DFT results

Crystal  Space group  System  Theory  Remark  Volume [Å³ per atom]  measured
Ni6TlAlN2  P4/mmm  +2.25% biaxial strain in the (001) plane  GGA-PBE  -  11.6  -
ordered TiS0.5Se1.5  P3m1, No. 156  -  optB88-vdW  -  22.1  -
ordered PbS0.5Te0.5  Pm, No. 6  -  DFT-LDA  -  29.4  -
MoN  P63/mmc, No. 194  -  GGA-PBE  -  10.1  MoN (P63mc): volume 10.01 Å³/atom (diffraction)
ordered Pt3Ge0.5Si0.5  P4/mmm, No. 123  under 1.5 GPa  PET-OMat-S (machine-learned potential)  -  15.2  -
Mg2ZnO3  P63/mmc  -  GGA-PBEsol  -  11.1  -
Hg2AsBr  P3m1, No. 156  -  optB88-vdW  -  33.7  -
NbP  I41md, No. 109  under biaxial strain of +0.8% in the (001) plane  GGA-PBEsol  -  15.7  -
MoReS4  C2/m, No. 12  [001] axis strained uniaxially by +1%  PBE+D3(BJ)  -  17.1  -
ordered Mg0.25Zn0.75O  P3m1, No. 156  under biaxial strain of -3.6% in the (0001) plane  SevenNet-0 (machine-learned potential)  -  11.9  -
Pb3VN3  Cmcm, No. 63  -  WC  -  18.3  -
Sr2SnTiO6  P4/mmm, No. 123  under 3 GPa  GGA-PBEsol  -  12.4  -
SrLuCuS3  Cmcm  +3% biaxial strain in the (001) plane  r²SCAN  -  22.1  unstrained SrLuCuS3 (Cmcm): volume 21.15 Å³/atom (298 K, diffraction)
Ba2LuSbO6  Fm-3m  -  GGA-PBEsol  -  14.4  -
Ga3PAs2  P3m1, No. 156  under 2 GPa  PET-OMat-S (machine-learned potential)  -  22.1  -
spinel Co2SiO4  -  under 12 GPa  GGA-PBE  -  9.2  Co2SiO4 (Pnma) at ambient pressure: volume 10.57 Å³/atom (diffraction)
H  P63/mmc, No. 194  -  rev-vdW-DF2  doubtful  12.4  -
VCl  Fm-3m, No. 225  -  r²SCAN  not the ground state  19.0  -
Mn2NCl  P3m1, No. 156  ferromagnetic configuration  GGA-PBE  doubtful  13.4  -
Bi2Al4O9  Pbam, No. 55  under biaxial strain of -0.75% in the (001) plane  PET-OMat-S+D3(BJ) (machine-learned potential)  -  11.8  unstrained Bi2Al4O9 (Pbam): volume 11.90 Å³/atom (diffraction)
SiWO5  Pm  +0.5% biaxial strain in the (001) plane  rev-vdW-DF2  -  13.2  -
ordered Sn0.5Ge0.5  P63mc, No. 186  under biaxial strain of +2.4% in the (11-20) plane  SCAN  -  29.8  -
Cr2WMoN4  Pmm2, No. 25  under biaxial strain of -0.75% in the (001) plane  SevenNet-0 (machine-learned potential)  -  9.4  -
CoNi2Cu4  Imm2, No. 44  [010] axis strained uniaxially by +1.5%  GGA-PBE  -  11.5  -
Sr2GaSbO6  Fm-3m  -  GGA-PBEsol  -  12.2  -
PdNi6Cu2Sn3  P-3m1, No. 164  under 6 GPa  PET-MAD-S 1.6 (machine-learned potential)  -  12.8  -
calcite-type ZnCO3  -  [0001] axis strained uniaxially by -1.2%  AM05  -  9.3  unstrained ZnCO3 (R-3c): volume 9.39 Å³/atom (diffraction)
Fe2Sb  P4/nmm, No. 129  -  SevenNet-0 (machine-learned potential)  doubtful: it relaxed to a cell whose proportions differ from the given one's by over 8%  15.1  -
CrMoN2  Pmm2, No. 25  -  GGA-PBEsol  -  8.9  -
WNbS2Se2  P3m1, No. 156  -  PBE+D3(BJ)  -  19.3  -
PbZrO2Se  P4/mmm, No. 123  -  PET-OMat-S (machine-learned potential)  -  19.3  -
Pt2CuAl6  P-3m1  at 6 GPa  GGA-PBEsol  -  15.9  -